Computed values

LaNiSi in I41md, tetragonal, -3% equibiaxial strain in (001); LDA; density of states within about 0.2 eV of the Fermi energy 0.760 states/eV per atom; strain-induced change in total energy 17.56 meV/atom; direction-averaged in-plane stress σ_ip (positive for tension) -4.648 GPa
fcc Ni; LDA; density of states within about 0.2 eV of the Fermi energy 1.636 states/eV per atom; Fermi velocity averaged over the Fermi surface 2.900 10⁵ m/s; spin polarisation in the vicinity of the Fermi level -78.26 %; G_Hill 116.8 GPa; Young's modulus E in the Hill approximation 304.1 GPa; elastic tensor component C11 354.3 GPa; vs experiment: shear modulus 76 GPa (typical value), Young's modulus 200 GPa (annealed), C11 261.4 GPa (single crystal, 4 K, 10 MHz pulse-echo)